Calculated properties

Crystal & Space group & Case & Functional & Remark & Result & lab value \\
\hline
Nb2WCrN2 & P4mm & - & PBE & - & atomic volume 12 Å3/atom & - \\
GeN$_8$Si$_5$ & R-3m & biaxial ε$_∥$ = -1%, (0001) plane & PBEsol & - & E$_{strain}$ 4.354 meV/atom; mean in-plane normal stress in the tension-positive convention -8.008 GPa & - \\
Ta2NbN3 & P3 & - & SevenNet-l3i5 (machine-learned potential) & - & atomic volume 12 Å3/atom & - \\
fluorite-type nickel disilicide & - & -2.25% [110] uniaxial strain, lateral dimensions fixed & PBEsol & - & electronic density of states near the Fermi level (within about 0.2 eV) 0.297 states/eV per atom; Fermi-surface average of v$_F$ 6.282 10⁵ m/s; E$_{strain}$ 5.407 meV/atom; applied uniaxial stress (σ > 0 for tension) -6.017 GPa & - \\
NiReSb & F-43m & - & MACE-MPA-0 (machine-learned potential) & - & bulk modulus B$_0$ 164 GPa & - \\
TiTaC2 & Pmm2 & - & PBE & - & atomic volume 11 Å3/atom & - \\
alpha-cesium lead bromide & - & +3% strain applied along the [110] axis & LAK & - & atomic volume 43 Å3/atom & unstrained CsPbBr3 (Pm-3m): volume = 40.45 Å³/atom (diffraction) \\
CaO$_6$Sn$_2$Sr & P4/mmm & 8 GPa & rigid-ion Morse (force field) & without LO-TO splitting & maximum zone-center phonon frequency (no LO-TO splitting) 903 cm-1 & - \\
WS3 & Imma & - & PBEsol & - & electronic density of states near the Fermi level (within about 0.4 eV) 0.541 states/eV per atom & - \\
C$_2$Mn$_5$ScSn$_2$ & I4/mmm & biaxial ε$_∥$ = -1.5%, (110) plane & PBE & - & spin polarisation of the electronic states near the Fermi level -30.76 %; maximum atom-resolved spin moment 2.796 μ_B; E$_{strain}$ 2.600 meV/atom; mean in-plane normal stress in the tension-positive convention -2.306 GPa & - \\
Ag$_2$NiSn & Pmmn & - & SevenNet-0 (machine-learned potential) & without LO-TO splitting & maximum zone-center phonon frequency (no LO-TO splitting) 178 cm-1 & - \\
Ge2CO6 & C2 & on the lattice of Si2CO6 & r2SCAN & - & computed bandgap 4.9 eV & - \\
BrFNa & I4/mmm & - & SevenNet-l3i5 (machine-learned potential) & - & lowest optical phonon frequency at Γ (imaginary shown as negative) 53.79 cm-1 & - \\
Li2CdZnF6 & R3 & - & GLLB-SC & - & computed minimum vertical band gap 7.345 eV & - \\
CN$_3$Ti$_4$ & C2/m & -0.8% strain applied along the [100] axis & PET-OMat-S (machine-learned potential) & - & atomic volume 10 Å3/atom & - \\
BScSe$_3$ & I-4m2 & - & PET-MAD-S 1.6 (machine-learned potential) & - & elastic stiffness c44 27.06 GPa & - \\